Calculated properties

We ran GGA-PBE on an atomically thin sheet of Bi2Sb4Te9 (in-plane ε_xx = ε_yy = +1%) and found that its ionization potential is 5.17 eV.

When Ti3AlB (Pm-3m) is calculated with GGA-PBE, the density is 3.870 g/cm³, the mean distance to the nearest neighbour is 2.312 Å, the lattice constant a is 4.269 Å and the mean distance from the B site to its 6 nearest neighbours is 2.135 Å.

When Nb7MoN8 (Pmm2) (biaxially strained by +0.8% in the (010) plane) is calculated with MACE-MPA-0 (machine-learned potential), the energy relative to the unstrained cell is 1.958 meV/atom and the mean in-plane stress, positive in tension is 3.599 GPa.

When zinc telluride (ZnTe) (biaxially strained by +2.4% in the (001) plane) is calculated with PBE+D3(BJ), the energy relative to the unstrained cell is 6.122 meV/atom and the mean in-plane stress, positive in tension is 1.377 GPa.

When FePtPd6 (P4/mmm) is calculated with GGA-PBEsol, the volume is 14.3 Å³ per atom.

When HfTiO4 (Cm) (+3% biaxial strain in the (010) plane) is calculated with r²SCAN, the longest distance from O to its first shell of neighbours is 2.421 Å and the strain normal to the (010) plane is -2.303 %.

We ran GGA-PBEsol on ZrTa6C7 (R-3m) (ε_[0001] = -2%, uniaxial) and found that its lattice constant a is 3.177 Å, its lattice constant c is 53.13 Å, its density is 13.53 g/cm³, its mean distance to the nearest neighbour is 2.220 Å, its shortest distance from C to its first shell of neighbours is 2.212 Å and its longest distance from C to its first shell of neighbours is 2.290 Å.

We ran r²SCAN on Sn2N2S (P6_3/mmc) (remark: doubtful: the gap is so narrow that the bands may be crossed or inverted) and found that its computed smallest direct gap is 0.070 eV.

We ran PET-OMat-S (machine-learned potential) on TiV2NbO8 (Pm) (ε_[001] = +1.5%, uniaxial) (remark: doubtful: it relaxed to a cell whose proportions differ from the given one's by over 8%) and found that its energy relative to the unstrained cell is 0.387 meV/atom and its uniaxial stress, positive in tension is 0.464 GPa.

We ran PET-OMAD-S (machine-learned potential) on La3C2I (P-3m1) and found that its volume is 24.3 Å³ per atom.

When ordered In0.5Al1.5O3 (Cm) (biaxially strained by -0.5% in the (001) plane) is calculated with GGA-PBE, the lattice constant a is 12.34 Å, the lattice constant b is 3.054 Å, the lattice constant c is 5.879 Å, the density is 4.484 g/cm³, the mean distance to the nearest neighbour is 1.831 Å and the shortest distance from O to its first shell of neighbours is 1.758 Å.

We ran GGA-PBEsol on Zr4AlCd (P-6m2) and found that its formation energy is -0.22 eV per atom.

When germanium (Ge) is calculated with PBE0, the computed band gap is 0.66 eV.

When AgAu2Sn (F-43m) is calculated with RPBE, the volume is 20.5 Å³ per atom.

We ran MACE-MPA-0 (machine-learned potential) on Lu4AlNbO10 (Cc) (ε_biax = +4.5% in the (001) plane, all other strains zero) and found that its energy relative to the unstrained cell is 33.01 meV/atom and its mean in-plane stress, positive in tension is 6.780 GPa.

When In2AlP3 (P3m1) is calculated with HSE06@PBE, the computed smallest direct gap is 1.875 eV.

When Ga3AlN4 (P3m1) is calculated with SevenNet-l3i5 (machine-learned potential), the volume is 11.4 Å³ per atom.

We ran GGA-PBEsol on PdCuIr4 (P4/mmm) and found that its density of states within about 0.2 eV of the Fermi level is 1.418 states/eV per atom.

When MgSnGe2O4 (I4mm) (1.5 GPa) is calculated with r2SCAN0, the computed smallest direct gap is 2.936 eV.

When Al2Se2Te (R3m) is calculated with rev-vdW-DF2, the density is 4.796 g/cm³, the mean distance to the nearest neighbour is 2.615 Å, the lattice constant a is 3.772 Å, the lattice constant c is 28.62 Å and the mean distance from the Al site to its 6 nearest neighbours is 2.682 Å.

When yttrium niobate (YNbO4) (Cmmm) (3 GPa) is calculated with r²SCAN, the computed band gap is 2.75 eV. Measurements on YNbO4 (monoclinic fergusonite, C2/c) at ambient pressure find a band gap of 4.56 eV (powder, 300 K, diffuse reflectance).

We ran GGA-PBE on CoPt3GeSi3 (Pm) (2 GPa) and found that its longest distance from Pt to its first shell of neighbours is 2.960 Å and its change in volume is -1.105 %.

We ran PET-OMAD-S (machine-learned potential) on indium (In) (Pm-3m) and found that its elastic constant C11 is 90.44 GPa, its elastic constant C12 is 18.60 GPa and its elastic constant C44 is -10.14 GPa.

We ran GGA-PBEsol on ordered Cd0.5Hg0.5Se (R3m) (fixed CdHgS2 cell) and found that its mean distance to the nearest neighbour is 2.529 Å and its mean distance from the Se site to its 4 nearest neighbours is 2.536 Å.

We ran r2SCAN+rVV10 on L12 TiNi3 and found that its longitudinal speed of sound in a polycrystal is 6.665 km/s, its transverse speed of sound in a polycrystal is 3.656 km/s and its elastic Debye temperature is 540.2 K.

We ran GGA-PBEsol on TaNb3Sb4 (C2) and found that its mean distance from the Sb site to its 6 nearest neighbours is 2.783 Å.

We ran PBEsol+SOC on cubic cadmium fluoride (ε_[110] = -4.5%, uniaxial) (remark: doubtful) and found that its hole mass (harmonic mean over directions) is 2.044 m_e.

When ZrTaMoSi6 (P2) is calculated with PET-OMAD-S (machine-learned potential), the formation energy is -0.58 eV per atom.

When MgCo2O3 (P3m1) (16 GPa) is calculated with RPBE, the net magnetic moment is 0.81 μB per atom.

When Ti3Hf2C2N3 (Imm2) is calculated with MACE-MPA-0 (machine-learned potential), the lowest optical phonon at the zone centre (negative if imaginary) is 116.1 cm⁻¹.

We ran MACE-MPA-0 (machine-learned potential) on Zr5C2As3 (R-3m) and found that its formation energy is -0.93 eV per atom.

We ran LDA on tin dioxide (SnO2) (P6_3/mmc) and found that its computed band gap is 1.76 eV. In experiments on SnO2 (P42/mnm), the band gap is 3.59 eV.